{"formula": "Mg9In2Sn", "sg": "P4/mmm", "xc": "HSE06", "DOS near EF (about ±0.4 eV) [states/eV per atom]": 0.335}
{"formula": "GaTaO4", "sg": "C2/m", "case": "(110) surface, 10.8 Å film", "xc": "r2SCAN", "ionisation energy [eV]": 7.30}
{"formula": "SrCaBi6", "sg": "P4/mmm", "case": "Bi-site In (next to 8 Bi and 4 Sr), 1/24 substitution", "xc": "AM05", "remark": "doubtful", "DOS near EF (about ±0.4 eV) [states/eV per atom]": 0.513}
{"formula": "TiZn2Al5", "sg": "P-1", "xc": "LDA", "DOS near EF (about ±0.4 eV) [states/eV per atom]": 0.351}
{"formula": "CoPtSi", "sg": "F-43m", "case": "(1 1 0) surface plane, 9.6 Å thin film", "xc": "MS-B86bl", "electron work function [eV]": 4.79}
{"formula": "AgHg2I5", "sg": "P1", "case": "neutral Ag vacancy, supercell of 32 atoms", "xc": "PBEsol", "average outward breathing displacement of the defect's nearest neighbours [Å]": 0.060, "greatest distance moved by any host atom [Å]": 1.574}
{"formula": "Hg2SiS4", "sg": "I-4", "case": "neutral Si vacancy, supercell of 35 atoms", "xc": "PBEsol", "average outward breathing displacement of the defect's nearest neighbours [Å]": -0.447, "greatest distance moved by any host atom [Å]": 1.782}
{"formula": "Hf2CrMn3", "sg": "R-3m", "case": "neutral Mn vacancy, supercell of 24 atoms", "xc": "MS-PBEl", "remark": "doubtful", "DOS near EF (about ±0.4 eV) [states/eV per atom]": 0.855, "spin polarization ratio near the Fermi energy [%]": -7.09, "cell spin magnetic moment [Bohr magnetons]": 9.412, "largest local spin magnetic moment μ_spin [Bohr magnetons]": 1.933}
{"formula": "Nb2WMoC4", "sg": "P3m1", "xc": "r2SCAN", "formation enthalpy [eV per atom]": -0.23}
{"formula": "Ba5Rh2Au", "sg": "Fmmm", "case": "neutral Rh interstitial, 32-atom cell, from the pure elements", "xc": "r2SCAN", "E_f [eV]": 0.34}
{"formula": "PdNi6", "sg": "I4/mmm", "case": "Ni-site Au (site 2 of 3), 1/30 substitution", "xc": "N12", "DOS near EF (about ±0.4 eV) [states/eV per atom]": 1.557, "spin polarization ratio near the Fermi energy [%]": -58.08, "cell spin magnetic moment [Bohr magnetons]": 17.41, "largest local spin magnetic moment μ_spin [Bohr magnetons]": 0.610}
{"formula": "Sc4Ge2Sb", "sg": "I-42d", "case": "Bi substituting for Sb, 1 in 4", "xc": "PBEsol", "substitutional energy [eV]": 0.67}
{"formula": "WPtCu", "sg": "P4/nmm", "case": "(1 0 0) surface plane, 4.1 Å thin film", "xc": "LDA", "electron work function [eV]": 4.92}
{"formula": "PtPd2Au", "sg": "R-3m", "case": "(11-20) surface plane, 11.1 Å thin film", "xc": "HSE12s", "remark": "doubtful: it includes the strain energy of another functional's geometry", "specific surface energy [J m⁻²]": 1.45}
{"formula": "spinel HgCr2O4", "case": "Hg-site Zn, 1/4 substitution", "xc": "r2SCAN", "cell spin magnetic moment [Bohr magnetons]": 24, "largest local spin magnetic moment μ_spin [Bohr magnetons]": 2.918}
{"formula": "SrMgPd5P2", "sg": "P4/mmm", "case": "neutral Mg interstitial, 36 atoms per supercell, pure elements as reference", "xc": "r²SCAN-L", "remark": "doubtful: it includes the strain energy of another functional's geometry", "E_f [eV]": 2.67}
{"formula": "NaAlPH", "sg": "P63mc", "case": "neutral O interstitial, supercell of 72 atoms", "xc": "PBEsol", "computed widest band gap in the vicinity of the Fermi level [eV]": 2.259, "computed gap between the highest occupied and lowest unoccupied levels [eV]": 2.259}
{"formula": "Sc2S3", "sg": "R-3c", "case": "(10-10) surface, 5.5 Å film", "xc": "HSE06", "ionisation energy [eV]": 7.40}
{"formula": "BiSbSTeSe", "sg": "Cm", "xc": "rev-vdW-DF2", "formation enthalpy [eV per atom]": -0.28}
{"formula": "GaAlPAs", "sg": "Cm", "xc": "PBEsol", "remark": "doubtful", "total (electronic + ionic) dielectric constant": 12.5}
{"formula": "TaSe2", "sg": "R-3m", "xc": "vdW-DF2", "average volume per atom [A^3/atom]": 25.6, "experimental value": "TaSe2 (P63/mmc): volume = 21.75 Å³/atom (diffraction)"}
{"formula": "Cd3Hg2Se2Te3", "sg": "Cm", "xc": "HSEsol", "computed direct gap Eg,dir [eV]": 0.588}
{"formula": "sillimanite (Al2SiO5)", "sg": "Pnma", "case": "Al-site Mn (6-fold site), 1/8 substitution", "xc": "PBEsol", "cell spin magnetic moment [Bohr magnetons]": 4, "largest local spin magnetic moment μ_spin [Bohr magnetons]": 3.330}
{"formula": "HgZn2SSe2", "sg": "I-4m2", "case": "neutral Se antisite on the S site, supercell of 30 atoms", "xc": "HSE06", "computed widest band gap in the vicinity of the Fermi level [eV]": 1.410, "computed gap between the highest occupied and lowest unoccupied levels [eV]": 1.410}